At the LDA level, Ga4BP4Sb [R3m] (at 6 gigapascals) shows a density of states within about 0.2 eV of the Fermi energy of 0.110 states/eV per atom.

At the HSE06+D3(BJ) level, zirconium(IV) telluride (ZrTe2) [R-3m] (remark: without LO-TO splitting) shows an ω_max(Γ) of 234 1/cm.

At the PBEsol+D3(BJ) level, ordered SrAs0.25P2.75 [P1] (remark: doubtful: it relaxed to a cell whose proportions differ from the given one's by over 8%) shows a cell volume per atom of 21.4 Å³/atom.

At the GGA-PBEsol level, B2 ScAg shows a cell volume per atom of 19.4 Å³/atom. Experimentally, ScAg (Pm-3m) has a volume of 19.86 Å³/atom (diffraction).

According to GAM, Ti6Si2C [P-62m] has a computed VBM–CBM gap of 0.00 eV.

At the GGA-PBEsol level, ScAl2CNO [R-3m] (under uniaxial strain of -1.5% in the [11-20] direction) shows a cell volume per atom of 11.0 Å³/atom.

At the GGA-PBEsol level, GeSiC2 [P-4m2] shows a static dielectric constant of 10.8.

At the r²SCAN level, the Cu-Ir compound CuIr3 [Cmmm] shows a density of states within about 0.4 eV of the Fermi energy of 1.268 states/eV per atom and a highest Γ-point phonon frequency of the simulation cell of 216.4 1/cm.

According to r²SCAN, the Ni-In-Sn compound Ni6In5Sn [R32] (under +2.25% shear between [0001] and [1-100]) has a density of states within about 0.4 eV of the Fermi energy of 0.505 states/eV per atom, a strain energy E_s of 1.305 meV atom⁻¹ and a shear stress component of 1.069 GPa.

According to PET-MAD-S 1.6 (machine-learned potential), In2S2Se [Immm] has a cell volume per atom of 24.6 Å³/atom.

According to HSE06+D3, SrOCl [C2/m] has a mean bond length between the Sr site and its 7 nearest neighbours of 2.722 angstrom.

According to r²SCAN, Lu2C3N6 [R32] has a cell volume per atom of 15.2 Å³/atom. In experiments on it, the volume is 15.16 Å³/atom (293 K, diffraction).

According to PET-OMAD-S+D3(BJ) (machine-learned potential), barium aluminum tantalate (Ba2AlTaO6) [Fm-3m] (under uniaxial strain of +1.5% in the [001] direction) has a cell volume per atom of 12.4 Å³/atom.

According to r²SCAN, the Sr-Mg-Al compound SrMg2Al2 [I4/mmm] has a density of states within about 0.2 eV of the Fermi energy of 0.454 states/eV per atom.

At the LC-ωPBE level, the Zn-Ti-Ir-Ga compound ZnTiIrGa [F-43m] shows a computed E_g^dir of 5.297 eV.

At the r²SCAN level, hafnium nitride (Hf4N) [Pm-3m] shows a lattice constant a of 4.498 angstrom, a ρ of 13.28 g/cm³, a mean nearest-neighbour (NN) spacing of 2.436 angstrom, a minimum first-shell distance around N of 2.249 angstrom and a distance from nitrogen to the furthest atom in its first coordination sphere of 2.249 angstrom.

At the LDA level, ZrTiNSe [R3m] shows a cell volume per atom of 14.0 Å³/atom.

According to r2SCAN0, InGa4BAs6 [P3m1] (lattice parameters set to InGa4BP6 values) has a computed E_g^dir of 1.132 eV.

According to r²SCAN, dimanganese arsenide (Mn2As) [P4/nmm] has a net magnetic moment μ of 2.47 Bohr magnetons per atom.

According to MACE-MPA-0 (machine-learned potential), the Ca-Pd-Al compound CaPdAl6 [P4/mmm] ((001) plane strained biaxially by -2.4%) has a cell volume per atom of 19.0 Å³/atom.

According to GGA-PBEsol, indium gallium aluminum phosphide (In2GaAlP4) [P3m1] (at 2 gigapascals) has a cell volume per atom of 22.2 Å³/atom.

According to PET-OMAD-S (machine-learned potential), Sr3PCl3 [Pm-3m] has a polycrystalline P-wave velocity of 4.561 km s⁻¹, a polycrystalline shear wave velocity of 2.680 km s⁻¹ and a θ_D from elastic constants of 284.1 K.

At the MS-PBEl level, the Ti-In compound Ti2In [Cmcm] shows a density of states within about 0.2 eV of the Fermi energy of 0.882 states/eV per atom.

According to SevenNet-l3i5 (machine-learned potential), Mn2GeSe4 [I-42m] (remark: doubtful: it relaxed to a cell whose proportions differ from the given one's by over 8%) has a formation energy from the elements of -0.36 eV atom⁻¹.

According to WC, the Zr-Au-Ga compound Zr6AuGa [Pm-3] has a computed VBM–CBM gap of 0.00 eV.

According to vdW-DF-C09, scandium gallium aluminum nitride (ScGaAlN3) [I4mm] (under uniaxial strain of -0.8% in the [001] direction) has a cell volume per atom of 9.9 Å³/atom.

At the HSE level, Cs2RbK3TeS2Se3 [P1] shows a highest Γ-point phonon frequency of the simulation cell of 377.9 1/cm and an alloy formation enthalpy from the R3 parent compounds Rb3K3TeS2Se3 and Cs3K3TeS2Se3 of 1.665 meV atom⁻¹.

At the HSE level, Mg4LaSi3 [P4/mmm] (on the lattice of Mg4LaGa3) shows a density of states within about 0.2 eV of the Fermi energy of 0.247 states/eV per atom.

At the rVV10 level, Na3Ba3AsSb2 [P-62m] (remark: without LO-TO splitting) shows an ω_max(Γ) of 170 1/cm.

At the r²SCAN level, calcium zinc cadmium silicide (Ca2ZnCdSi2) [C2/m] shows a cell volume per atom of 22.3 Å³/atom.

According to PET-MAD-S 1.6 (machine-learned potential), lead monosulfide (PbS) [R3m] has a lowest zone-centre optic mode frequency (negative when imaginary) of 38.10 1/cm.

According to HSE06+D3, phosphonium bromide (PH4Br) [P4/nmm] has a computed E_g^dir of 5.470 eV.